{"formula": "tetragonal CaNdAlO4", "sg": "I4mm", "xc": "r2SCAN+U", "shear modulus [GPa]": 103, "Young's modulus [GPa]": 258}
{"formula": "Cs2SrP2O7", "sg": "C2/c", "xc": "HSE06", "calculated band gap [eV]": 6.87}
{"formula": "rhombohedral AsTe3", "sg": "R-3m", "xc": "r2SCAN+rVV10", "bulk modulus [GPa]": 62}
{"formula": "Mg4NiIn", "sg": "Immm", "xc": "the RPA on formation and cohesion (on r2SCAN's orbitals)", "remark": "from fcc In", "formation energy by the RPA [eV per atom]": -0.12}
{"formula": "cubic PdAsS", "sg": "P213", "xc": "r2SCAN, intrinsic part, bands filled at 300 K", "spin Hall conductivity in r2SCAN with the spin along its own flow [ħ/e S/cm]": 105, "spin Hall conductivity in r2SCAN [ħ/e S/cm]": -31}
{"formula": "tetragonal CuGa3As2Se2", "sg": "P-4m2", "xc": "r²SCAN", "shear modulus [GPa]": 39, "Young's modulus [GPa]": 98}
{"formula": "monoclinic protactinium pentachloride (PaCl5)", "sg": "C2/c", "case": "(010) facet", "xc": "r2SCAN+rVV10", "surface energy [J/m2]": 0.10}
{"formula": "In6WO12", "sg": "R-3", "xc": "r²SCAN", "bulk modulus [GPa]": 174}
{"formula": "monoclinic Bi3AsS3", "sg": "P21/m", "xc": "r2SCAN+D4", "net magnetic moment [μB/atom]": 0.00}
{"formula": "orthorhombic Ca3ZnO", "sg": "Imma", "xc": "r²SCAN", "net magnetic moment [μB/atom]": 0.00}
{"formula": "tetragonal FeNi8", "sg": "I4/mmm", "xc": "phonons alone in PBEsol, with the spins held in order, at 300 K", "phonon-limited mean free path of electrons at 300 K [nm]": 68.6, "phonon-limited resistivity at 300 K [μΩ cm]": 1.92}
{"formula": "tetragonal Li2HgSnTe4", "sg": "I-42m", "xc": "r2SCAN+rVV10", "density-of-states mass of the electrons [mₑ]": 0.22, "density-of-states mass of the holes [mₑ]": 1.42, "electrons' least distance to the next band, among the states near their edge [eV]": 1.26, "electron mass in the lightest direction [mₑ]": 0.16, "electron mass in the heaviest direction [mₑ]": 0.20, "distance from the electrons' edge to the other spin's [eV]": 0.00}
{"formula": "orthorhombic PbFeO(BO3)", "sg": "Pnma", "xc": "r2SCAN+U", "volume [Å³/atom]": 12.7, "observed": "volume 12.43 Å³/atom (diffraction)"}
{"formula": "δ′-dititanium nitride", "xc": "r2SCAN, quasi-harmonic to first order", "mean linear thermal expansion at 300 K by r2SCAN [10⁻⁶/K]": 5.0, "mean linear thermal expansion from 300 to 1000 K by r2SCAN [10⁻⁶/K]": 6.24, "mean Grüneisen parameter at 300 K by r2SCAN": 1.10, "thermal pressure coefficient at 300 K by r2SCAN [MPa/K]": 2.82}
{"formula": "rhombohedral LaLuAl4", "sg": "R-3m", "xc": "r2SCAN+rVV10", "bulk modulus [GPa]": 80}
{"formula": "Li2Mn2Si2O7", "sg": "Ama2", "xc": "Meep, on r2SCAN+U+rVV10 with the gap of HSE06", "wire-grid extinction ratio at 248 nm [dB]": 0.2, "wire-grid transmittance at 248 nm [%]": 99}
{"formula": "tetragonal YAgCr2O8", "sg": "I-4m2", "xc": "HSE06", "calculated least direct gap [eV]": 2.36}
{"formula": "orthorhombic CuHg2AlTe4", "sg": "Pmn21", "xc": "r2SCAN, from the elastic constants", "longitudinal sound speed of a polycrystal [km/s]": 3.27, "shear sound speed of a polycrystal [km/s]": 1.67, "Debye temperature from the elastic constants [K]": 176}
{"formula": "La2CdN", "sg": "Cmcm", "xc": "r²SCAN", "shear modulus [GPa]": 29, "Young's modulus [GPa]": 76}
{"formula": "Mg3MoN4", "sg": "Pmn21", "case": "temperature: 300, grain: 20, mass of: Mo, mass: 24.3", "xc": "Boltzmann equation in the hybrid HSE06, with Mo's mass set to 24.3", "mean lattice thermal conductivity in grains of 20 nm at 300 K by the Boltzmann equation in HSE06, with one element's mass changed [W/(m K)]": 9.04}
{"formula": "tetragonal TiTaSe", "sg": "P4/nmm", "xc": "GGA-PBEsol", "bulk modulus [GPa]": 69}
{"formula": "monoclinic In3Se2S2", "sg": "C2/m", "case": "(40-1) facet", "xc": "r2SCAN+rVV10", "surface energy [J/m2]": 0.36}
{"formula": "tetragonal PdAg3", "sg": "I4/mmm", "xc": "r²SCAN", "volume [Å³/atom]": 16.6}
{"formula": "SrGa4Se7", "sg": "Pc", "xc": "G₀W₀@r2SCAN (with r2SCAN's spin-orbit coupling added)", "calculated least direct gap by G0W0 with spin-orbit coupling [eV]": 3.01, "calculated excess of the least direct gap over the band gap by G0W0 with spin-orbit coupling [eV]": 0.00}